Within G₀W₀@r2SCAN, Cd₃O₂Cl₂ (P2₁/c) (start: r²SCAN) is found to have a lowest direct QP gap from one-shot GW starting from r2SCAN of 3.19 eV and a smallest vertical gap minus band gap by single-shot GW on r2SCAN orbitals of 0.20 eV.

Within DFT-PBEsol, LiAlSi (P63mc) is found to have a calculated density of 2.06 g/cm^3 and a total density of states (TDOS) at EF of 0.04 per eV per atom.

LiLaTi₂O₆ (R3) was studied in r2SCAN+rVV10, where its E_f equals -3.36 eV per atom.

Sc2Hf3Si3 (P63/mcm) was studied in DFT-r2SCAN, where its magnetic moment per atom equals 0.00 Bohr magnetons per atom.

Within r2SCAN+rVV10, KCaMg₃Bi₃ (P6̄) is found to have an E_f of -0.38 eV per atom.

Experimentally, V2O5 (P21/m) has a highest zone-centre phonon of 1017 cm⁻¹ (powder, Raman spectroscopy). Within DFT-r2SCAN, β-divanadium pentoxide (P2₁/m) (remark: without LO-TO splitting) is found to have an ω_max(Γ) of 1103 cm⁻¹.

Within r2SCAN+rVV10, Cu₃Te₂Se (Pmmn) is found to have a magnetic moment per atom of 0.00 Bohr magnetons per atom.

Within DFT-HSE06, YGeSbO₆ (Cm) is found to have an E_f of -2.16 eV per atom.

SCOC (Sr₂CuO₂Cl₂) (I4/mmm) was studied in DFT-r2SCAN, where its E_f equals -2.38 eV per atom.

Within DFT-r2SCAN, LiLa₃O₂N₂ (Cm) is found to have a calculated band-gap energy of 1.42 eV.

In the lab, InPb (phase not stated) shows a superconducting temperature of 6.65 K. Within anisotropic Eliashberg theory in PBEsol, InPb (I4₁/amd) is found to have an anisotropic Eliashberg Tc of 4.3 K.

Within the Bethe-Salpeter equation (on r2SCAN's bands), TlGeF3 (Cm) is found to have a total oscillator strength f_tot of the first bright exciton of 0.52 per nm³, an exciton singlet–triplet splitting of 604.1 meV, a BSE binding energy of the lowest singlet exciton of 0.828 eV and an E(first bright exciton) − E(S1) of 0.000 meV.

Within DFT-r2SCAN, Cs2Ge2Br3Cl3 (P1) is found to have a calculated density of 3.34 g/cm^3, an E_compound − E_competing phases of 32 meV atom⁻¹ and an atomisation energy per atom of 3.06 eV per atom.

K₂HgIn₆ (P3̄m1) was studied in DFT-r2SCAN, where its magnetic moment per atom equals 0.00 Bohr magnetons per atom.

Within G₀W₀@r2SCAN, CsLaO₂ (P6₃/mmc) is found to have a lowest direct QP gap from one-shot GW starting from r2SCAN of 4.74 eV and a smallest vertical gap minus band gap by single-shot GW on r2SCAN orbitals of 0.03 eV.

In experiments on Ba2ScSbO6 (Fm-3m), the band gap is 4.2 eV (powder, diffuse reflectance). double perovskite Ba₂ScSbO₆ was studied in DFT-HSE06, where its calculated band-gap energy equals 5.46 eV.